Computed values

DFT-HSE06 predicts that Pt2NBr (P-4m2) has a theoretical band gap of 0.0 eV. r2SCAN+D3(BJ) predicts that In8Se5S3 (P3m1) has a theoretical band gap of 0.8 eV. DFT-r2SCAN gives trigonal Te (P3221) a theoretical band gap of 0.5 eV. As measured, Te (P3221) has a band gap of 0.34 eV (300 K). DFT-HSE06 gives Cs2ReCl6 (Fm-3m) a theoretical band gap of 3.0 eV. DFT (LDA) predicts that CdSiSb2 (P3m1) (on the lattice of CdSiBi2) has a theoretical band gap of 0.0 eV. HSE06@PBE predicts that Ga4Se3S (P3m1) (P3m1 order with 17% unlike pairs) has a theoretical band gap of 1.7 eV. AM05 predicts that In2PSb (R-3m) has a theoretical band gap of 0.0 eV. GLLB-SC gives Ag2Al2SeS3 (C2) (-1.5% equibiaxial strain in (001)) a theoretical band gap of 3.4 eV. DFT-PBEsol predicts that VMo3C2 (Pc) (biaxially strained by +2% in the (001) plane, cell otherwise fixed) has a theoretical band gap of 0.0 eV. DFT-PBEsol gives MgScS2I (I-4m2) (in the MgScSe2I lattice) a theoretical band gap of 1.8 eV. GW (G0W0@PBE) predicts that cubic BaTiO3 (biaxially strained by -4.5% in the (001) plane, cell otherwise fixed) has a theoretical band gap of 3.2 eV. When unstrained BaTiO3 (Pm-3m) is measured, the band gap is 3.41 eV (thermal gap from high-temperature equilibrium conductivity (above 600 C), conductivity minimum vs PO2). DFT-PBE gives Pb3ZrTi2O9 (Pm) a theoretical band gap of 2.2 eV. HSEsol predicts that Tl2ClBr (P4mm) has a theoretical band gap of 2.7 eV. HSE06@PBE gives pyrite-type ZnSe2 (Pa-3) a theoretical band gap of 1.6 eV. GW (G0W0@PBEsol) gives NbFeSb half-Heusler (+4.5% [001] uniaxial strain) a theoretical band gap of 0.3 eV. Experimentally, unstrained NbFeSb (F-43m) has a band gap of 0.41 eV (room-temperature FTIR reflectance). DFT-PBEsol gives Hf2TiNiSi8 (Pm) (biaxially strained by +4.5% in the (001) plane, cell otherwise fixed) a theoretical band gap of 0.0 eV. LDA (VWN)+SOC predicts that TiSe2 (P-3m1) (in the HfSe2 lattice) has a theoretical band gap of 0.0 eV. In experiments on unstrained TiSe2 (P-3m1), the band gap is 0.07 eV. GW (G0W0@PBE) gives Al2SeS (R3m) a theoretical band gap of 2.2 eV. DFT (LDA) predicts that Mg3SSeTe (P3m1) (+1% uniaxial strain along [11-20], other dimensions held) has a theoretical band gap of 1.2 eV. HSE06@PBE gives zinc-blende GaAs (F-43m) a theoretical band gap of 1.2 eV. In experiments on it, the band gap is 1.42 eV (zincblende, 300 K, spectroscopic ellipsometry). DFT-PBE gives Cu3Au-type Ni3Mn a theoretical band gap of 0.0 eV. Experiment gives it a band gap of 0 eV (ordered fcc, metallic, no gap). DFT-PBE predicts that wurtzite AlP (P6_3mc) (in the GaP lattice) has a theoretical band gap of 2.0 eV. When unstrained AlP (F-43m) is measured, the band gap is 2.45 eV (300 K, indirect). PBE0@PBE gives InAl3N4 (Cm) a theoretical band gap of 4.0 eV. DFT-PBE gives Ga4N3P (P3m1) (-1.5% equibiaxial strain in (10-10)) a theoretical band gap of 0.0 eV.